First-principles data

At the r2SCAN meta-GGA level, Y₃LiCu₂ (P4/mmm) shows a N(E) within ~0.2 eV of EF of 0.658 states/eV per atom, an unscreened plasma energy averaged over polarisation directions of 4.148 eV, an in-plane Drude plasma frequency of 4.432 eV, a free-carrier plasma energy in the c direction of 3.513 eV, a direction-averaged ρλ of 13.85 10⁻¹⁶ Ω m² and a ρ0λ within the basal plane of 12.37 10⁻¹⁶ Ω m². According to DFT (PBEsol), K₄GaBr₅ (I4) has a V/N of 34 Å3/atom. According to DFT-LDA, CaO (calcia) (-1.6% biaxial strain in the (111) plane) has a softest optical mode frequency at q = 0 (negative if unstable) of 305.9 cm⁻¹, an average ε∞ of 3.895, an isotropically averaged refractive index n(λ → ∞) of 1.974 and a Δn (ne − no) of 0.013. Experiment gives unstrained CaO (lime, cubic, Fm-3m) a refractive index of 1.837 (at 589 nm). Experiment gives unstrained CaO (rocksalt, Fm-3m) an electronic permittivity of 3.33. At the HSE06 hybrid DFT level, Zr₄RuCu (Cmmm) (-1% biaxial strain in the (100) plane) (remark: without LO-TO splitting) shows a highest phonon wavenumber at q = 0 (without LO–TO splitting) of 242 cm⁻¹. According to DFT (PBEsol), BaIrRhO₆ (P312) (+0.5% uniaxial strain along [0001]) has a V/N of 15 Å3/atom. At the DFT-LDA level, AlInGa₄P₂Sb₄ (Cm) shows a N(E) within ~0.4 eV of EF of 0.080 states/eV per atom. At the r2SCAN meta-GGA level, KGaGeSeS₃ (P1) shows an average nearest-neighbor distance around Se (CN = 2) of 2.395 Å. At the BEEF-vdW level, TiRuIrAl (F-43m) shows a V/N of 14 Å3/atom. According to r2SCAN meta-GGA, Mg2SeTe (R-3m) has a calculated direct band gap of 1.923 eV. At the r²SCAN+D3(BJ) level, BiSbSTeSe (Cm) (+2% biaxial strain in the (100) plane) shows a largest Se–ligand distance in the first coordination shell of 3.216 Å and a strain along the (100) plane normal of -2.111 %. According to LDA (VWN), MgY2Rh2 (Immm) has a N(E) within ~0.2 eV of EF of 0.533 states/eV per atom. According to DFT (PBEsol), Ba₂Li₃Ge (R3̄m) (on the lattice of Ba2Mg3Ge) has a calculated energy gap of 0.0 eV. At the optB88-vdW level, GaB₃As₃Sb (P3m1) (remark: without LO-TO splitting) shows a highest phonon wavenumber at q = 0 (without LO–TO splitting) of 631 cm⁻¹. According to r²SCAN-L, RbYS₂ (P6₃/mmc) (+1.5% biaxial strain in the (10-10) plane) has an E(ε) − E(0) of 3.142 meV atom⁻¹ and a mean biaxial stress (tension positive) of 1.362 GPa. According to DFT (PBEsol), Ba₃Sc₄O₉ (R3̄) (+3% biaxial strain in the (11-20) plane) has a mean biaxial stress (tension positive) of 7.361 GPa. According to r2SCAN meta-GGA, Sr3InO (Pm-3m) has a mass density of 4.642 g/cm³, an average nearest-neighbor distance of 2.817 Å, a lattice constant a of 5.203 Å and a mean distance d_avg of the 2 nearest atoms from the Sr site of 2.601 Å. According to PET-OMat-S+D3(BJ) (machine-learned potential), B₄PAsSb₂ (R3m) has a V/N of 15 Å3/atom. According to r²SCAN+D3(BJ), SnZrS₂Te₂ (Cm) has a calculated energy gap of 0.0 eV. According to HSE06 hybrid DFT, Be₂Zn₂Se₃Te (R3m) has a calculated energy gap of 1.9 eV. According to PET-OMat-S (machine-learned potential), Mg₂CdZn₂S₅ (R3m) has a softest optical mode frequency at q = 0 (negative if unstable) of 33.16 cm⁻¹, an average κL at room temperature of 7.670 W/(m K), a κph(300 K) perpendicular to the c axis of 9.130 W/(m K) and a mean κ_lat of the monoisotopic crystal at room temperature of 7.926 W/(m K). At the PET-MAD-S 1.6 (machine-learned potential) level, LiAgAl2Se4 (I-4) shows a V/N of 24 Å3/atom. At the DFT (PBEsol) level, Sn8SSe6Te (Cmmm) (remark: without LO-TO splitting) shows a highest phonon wavenumber at q = 0 (without LO–TO splitting) of 165 cm⁻¹. At the HLE17 level, LiHfPtAl (F4̄3m) shows an electron band mass of 2.31 mₑ. At the DFT (PBEsol) level, Heusler LaAg₂In shows a V/N of 22 Å3/atom. As measured, LaAg2In (Fm-3m) has a volume of 22.90 Å³/atom (diffraction).